According to r2SCAN, Ca on the Ba site (Ca_{Ba}) in BaAgO2 [P4/mmm, #123] (with 12.5% calcium) has a density of states within about 0.4 eV of the Fermi energy of 0.166 states/eV per atom.
According to EV93, Sb substituting for Ir in IrAl3 [P63/mmc] (12.5% Sb) has a density of states within about 0.4 eV of the Fermi energy of 0.271 states/eV per atom.
At the HSE06 level, InCuGa2O4 [P-1] shows a density of states within about 0.4 eV of the Fermi energy of 0.051 states/eV per atom.
At the HSE06 level, Ca3PdAl3Ge2 [P-62m, #189] shows a density of states within about 0.4 eV of the Fermi energy of 0.331 states/eV per atom, a Voigt–Reuss–Hill shear modulus of 49.50 GPa, a Hill-averaged Young's modulus of 120.0 GPa, a C11 of 119.1 GPa, a C12 of 34.44 GPa and a C13 of 48.43 GPa.
At the LDA level, Mg substituting for In in PdIn [Pm-3m] (1 in 16) shows a density of states within about 0.4 eV of the Fermi energy of 0.355 states/eV per atom.
According to BEEF-vdW, Pb on the Mo site (Pb_{Mo}) (site 2 of 2) in MoN [P63/mmc, #194] (substitution level 1/16) has a density of states within about 0.4 eV of the Fermi energy of 0.488 states/eV per atom.
At the HSE06 level, a neutral Cu vacancy in Zr2CuS4 [I41/amd] (28-atom cell) shows a density of states within about 0.4 eV of the Fermi energy of 0.292 states/eV per atom.
According to r2SCAN+rVV10, WTiMo2Se8 [Imm2, #44] has a density of states within about 0.4 eV of the Fermi energy of 0.289 states/eV per atom.
At the PBEsol level, Ag on the Zn site (Ag_{Zn}) in Sc4Co3Zn [P4/mmm, #123] (substitution level 1/4) shows a density of states within about 0.4 eV of the Fermi energy of 0.567 states/eV per atom, a spin polarization ratio near the Fermi energy of 1.54 % and a maximum site-projected spin moment of 0.416 μ_B.
According to SOGGA11, the neutral Ti vacancy (V_{Ti}) in TiRhPdCu [Pmmm, #47] (32 atoms per supercell) has a density of states within about 0.4 eV of the Fermi energy of 0.471 states/eV per atom.
According to PBEsol, Os on the Fe site (Os_{Fe}) (9-fold site) in Fe3Al4 [I4/mmm, #139] (substitution level 1/15) has a density of states within about 0.4 eV of the Fermi energy of 0.493 states/eV per atom, a spin polarization ratio near the Fermi energy of 13.14 %, a M_tot per cell of 14.79 μ_B and a maximum site-projected spin moment of 1.934 μ_B.
According to r2SCAN+SOC, Sn on the Ge site (Sn_{Ge}) (4-fold site) in Ca2PtGe2 [C2/m, #12] (substitution level 1/12) has a density of states within about 0.4 eV of the Fermi energy of 0.393 states/eV per atom.
At the HSE06 level, Ti substituting for Zr in Sc3ZrSn2N2 [P3m1] (1 in 4) shows a density of states within about 0.4 eV of the Fermi energy of 0.326 states/eV per atom.
At the r2SCAN level, Mg substituting for In (site 2 of 4) in In4GaAlSb6 [Pmm2] (1 in 8) (remark: doubtful) shows a density of states within about 0.4 eV of the Fermi energy of 0.381 states/eV per atom.
At the HSE06 level, Pb on the In site (Pb_{In}) (12-fold site) in BaPt4In6 [P-6m2, #187] (substitution level 1/18) shows a density of states within about 0.4 eV of the Fermi energy of 0.294 states/eV per atom.
At the r2SCAN+D3(BJ)+SOC level, neutral H in an interstitial position (H_{i}) in SrAg5Al7 [Cm, #8] (26 atoms per supercell) shows a density of states within about 0.4 eV of the Fermi energy of 0.234 states/eV per atom.
At the PBEsol level, Zr3FeN [Cmcm, #63] shows a density of states within about 0.4 eV of the Fermi energy of 0.795 states/eV per atom.
At the r2SCAN level, HfTi4NbN6 [P3m1, #156] shows a density of states within about 0.4 eV of the Fermi energy of 0.408 states/eV per atom.
At the LDA level, P on the As site (P_{As}) in Ti2NiAs [P-1, #2] (substitution level 1/8) shows a density of states within about 0.4 eV of the Fermi energy of 0.872 states/eV per atom.
At the r2SCAN level, PdPtPTe3 [C2/m, #12] shows a density of states within about 0.4 eV of the Fermi energy of 0.361 states/eV per atom and an enthalpy of mixing ΔH_mix from the P-3m1 end members Pd2PTe3 and Pt2PTe3 of 5.484 meV atom⁻¹.
According to HSE06, P on the Ge site (P_{Ge}) (next to 1 Ge, 1 Si and 2 Sn) in ordered Sn0.4Si0.2Ge0.4 [Cm, #8] (with 25% phosphorus) has a density of states within about 0.4 eV of the Fermi energy of 0.192 states/eV per atom.
According to PBEsol, L12 Ni3Ge has a density of states within about 0.4 eV of the Fermi energy of 0.686 states/eV per atom, a Voigt–Reuss–Hill shear modulus of 98.35 GPa, a Hill-averaged Young's modulus of 256.4 GPa, a C11 of 313.1 GPa, a C12 of 169.2 GPa and a C44 of 121.2 GPa. In the lab, it shows a C11 of 263 GPa (single crystal), a C12 of 143 GPa (single crystal) and a C44 of 103 GPa (L12).
At the PBEsol level, LaZn2GaGe [Cmme, #67] shows a density of states within about 0.4 eV of the Fermi energy of 0.247 states/eV per atom.
At the HISS level, a neutral Mo-on-Se antisite (site 2 of 7) in TiMo3Se7Te [P1] (24-atom cell) (remark: doubtful: the average over energy may be far from the value at the Fermi level itself, and can even change the other way) shows a density of states within about 0.4 eV of the Fermi energy of 0.113 states/eV per atom.